Calculated properties

1. Ga2N5Sc2Y (R-3m, rhombohedral): PET-OMAD-S (machine-learned potential) shear modulus (Hill average) 77.70 GPa, Young's modulus (Hill average) 205.4 GPa, elastic constant C11 357.2 GPa, elastic constant C12 137.3 GPa, elastic constant C13 93.51 GPa, elastic constant C33 364.3 GPa
2. AlGa2In3Sb6 (C222, orthorhombic): r2SCAN+D3(BJ)-ATM volume 31.6 Å³/atom
3. As5Nb2P3Ta2 (P1, triclinic): HSE06 energy of mixing from TaNbAs4 and TaNbP4 in the Cm structure 21.53 meV/atom
4. LaNiPdTi2 (I4mm, tetragonal): vdW-DF-cx volume 19.0 Å³/atom
5. Zn3In2O6 (R3m): r2SCAN+rVV10 formation energy -1.69 eV/atom
6. Ta4V3 (P6/mmm, hexagonal): r2SCAN+SOC volume 16.1 Å³/atom
7. magnesium selenate (MgSeO4) (I-4, tetragonal): BLYP lowest optical phonon at the zone centre (negative if imaginary) 106.9 cm⁻¹
8. InLuSe2 (R3m, rhombohedral), under biaxial strain of -0.5% in the (0001) plane: PBEsol (remark: doubtful: the gap is so narrow that the bands may be crossed or inverted) theoretical smallest direct gap 1.532 eV
9. As4CdSi2Zn (I-4, tetragonal): PET-MAD-S 1.6+D3(BJ) (machine-learned potential) lowest optical phonon at the zone centre (negative if imaginary) 62.97 cm⁻¹, mean lattice thermal conductivity at 300 K 11.91 W/(m K), lattice thermal conductivity across the c axis at 300 K 12.82 W/(m K), lattice thermal conductivity along the c axis at 300 K 10.10 W/(m K), mean lattice thermal conductivity at 300 K with a single isotope of each element 12.29 W/(m K)
10. cubic perovskite strontium titanium trioxide, [110], [001] shear strain component = +2.25%: r²SCAN lowest optical phonon at the zone centre (negative if imaginary) -103.5 cm⁻¹, mean electronic relative permittivity 5.642, long-wavelength refractive index (mean over directions) 2.375; vs experiment: unstrained SrTiO3 (Pm-3m): electronic permittivity 6.2 (square of refractive index), refractive index 2.409 (single crystal, at 589 nm)
11. CaPtZnAl2 (I4mm): HSE06 density of states within about 0.2 eV of the Fermi level 0.410 states/eV per atom, shear modulus (Hill average) 28.18 GPa, Young's modulus (Hill average) 75.15 GPa, elastic constant C11 95.79 GPa, elastic constant C12 53.30 GPa, elastic constant C13 67.44 GPa
12. 1T-palladium diselenide, under uniaxial strain of -1% in the [0001] direction: HSE06 lowest optical phonon at the zone centre (negative if imaginary) 145.7 cm⁻¹
13. CrPt3 (Pm-3m, cubic), lattice fixed to that of CrAu3: r²SCAN density of states within about 0.2 eV of the Fermi level 1.575 states/eV per atom, mean Fermi velocity 2.844 10⁵ m/s, spin polarisation near the Fermi level 48.00 %, largest spin moment on one atom 3.562 μB; vs experiment: unstrained CrPt3 (Pm-3m): ordered moment 2.88 μB (for Cr, polarized neutron diffraction)
14. AsBi2Ga3 (I-4m2, tetragonal): PBEsol+D3(BJ) density of states within about 0.2 eV of the Fermi level 0.081 states/eV per atom
15. CdO4Zn (P21/c, monoclinic): MACE-MPA-0 (machine-learned potential) transverse speed of sound in a polycrystal 2.633 km/s, elastic Debye temperature 390.4 K
16. K2InBr5 (C2): PBEsol formation energy -1.42 eV/atom
17. Cu2O2PbSe2Sr (P3m1, trigonal): LDA volume 18.9 Å³/atom
18. CuAuBi3 (P21/m): PBEsol (remark: without LO-TO splitting) highest zone-center phonon frequency 177 cm-1
19. ScIn2AlN4 (Cmmm): TASK theoretical band gap 1.98 eV
20. hexagonal molybdenum monophosphide, [1-100] axis strained by +2.4%, remaining dimensions unchanged: r²SCAN mean distance to the nearest neighbour 2.466 Å, shortest distance from P to its first shell of neighbours 2.466 Å, longest distance from P to its first shell of neighbours 2.479 Å
21. TaTiC2 (Pmmn): r2SCAN+SOC formation energy -0.95 eV/atom
22. Al4NiZn3 (P4/mmm, tetragonal): r2SCAN+rVV10 formation energy -0.11 eV/atom
23. O5Pt3S (R3, rhombohedral): r2SCAN+D3(BJ) (remark: doubtful) lattice constant c 13.20 Å
24. NiTaTi2 (P4/mmm, tetragonal): PET-OMat-S (machine-learned potential) volume 15.6 Å³/atom
25. Br3Cu2I3Te (P1, triclinic): PBEsol+D3(BJ) (remark: doubtful: this method may have relaxed the cell to another structure than the given one) theoretical band gap 0.92 eV
26. YAP (yttrium monoaluminate), under biaxial strain of -0.8% in the (001) plane: HISS theoretical smallest direct gap 8.222 eV
27. Ta2Co (I4/mcm): EAM (force field) volume 15.7 Å³/atom; vs experiment: volume 15.49 Å³/atom (diffraction)
28. CsCdP (P4/nmm): r²SCAN density 5.086 g/cm³, mean distance to the nearest neighbour 3.013 Å, lattice constant a 4.560 Å, lattice constant c 8.676 Å, mean distance from the P site to its 4 nearest neighbours 2.736 Å
29. Ag2Au2In (C2/m, monoclinic): SevenNet-l3i5 (machine-learned potential) volume 18.9 Å³/atom
30. GeNbNi (P63mc, hexagonal): PBEsol elastic constant C33 256.0 GPa, elastic constant C44 92.18 GPa, Drude plasma energy (mean over directions) 2.499 eV, Drude plasma energy (in the basal plane) 1.451 eV, Drude plasma energy (along c) 3.811 eV, resistivity times mean free path, ρλ (mean over directions) 21.55 10⁻¹⁶ Ω m²
31. S2Se2SiSn (C2, monoclinic): r2SCAN0 theoretical band gap 3.73 eV
32. Cs3KRb2Au3Br3 (Cm): PET-MAD-S 1.6 (machine-learned potential) lowest optical phonon at the zone centre (negative if imaginary) 30.38 cm⁻¹